Computed values

Crystal; Space group; Case; Method; V/N [Å³ per atom]; experiment
ordered GaAs0.25P0.25Sb0.5; I-4; +1.5% uniaxial strain parallel to [100]; PET-OMAD-S (machine-learned potential); 24.7; -
Sc3RuAl2; P4/mmm; -; PBEsol; 17.9; -
Ba2LaNbO6; I4/m; +1.6% uniaxial strain parallel to [100]; PET-OMAD-S (machine-learned potential); 16.2; unstrained Ba2LaNbO6 (C2/m): volume 15.61 Å³/atom (300 K, diffraction)
HfS2; R-3m; +1% uniaxial strain parallel to [0001]; HSE06+D3; 23.4; -
LiO; P4_2/mnm; -; r2SCAN; 9.5; LiO (P63/mmc): volume 8.37 Å³/atom (diffraction)
Pt3Mg; Pm-3m; -; PET-MAD-S 1.6 (machine-learned potential); 15.2; Pt3Mg (P4/mmm): volume 14.00 Å³/atom (diffraction)
Be3ZnO4; I-42m; -; LDA; 7.7; -
SnGe; Cm; -; PET-MAD-S 1.6 (machine-learned potential); 29.2; -
TaIr5Al4; P4/mmm; -; HSE06; 13.8; -
Sc2FeCuCo4C2; I4/mmm; -; AM05; 10.9; -
Cs3BS3; P63/m; -; LDA; 46.6; Cs3BS3 (P21/c): volume 33.02 Å³/atom (diffraction)
Sn2O3; P2_1/c; -; r2SCAN; 14.0; -